O9Te4 [R-3] was studied in r²SCAN+rVV10, where its lattice constant a equals 9.327 Å and its lattice constant c equals 14.47 Å. As measured, it has a = 9.32, c = 14.486 Å (diffraction).

The Pt_Fe defect in CaFe6Ge6 [P6/mmm] (1 in 18) was studied in PBEsol (remark: doubtful), where its lattice constant a equals 5.020 Å, its lattice constant c equals 8.021 Å, its mean distance from the doped site to its 10 nearest neighbours equals 2.610 Å and its change in volume per atom equals 1.459 %.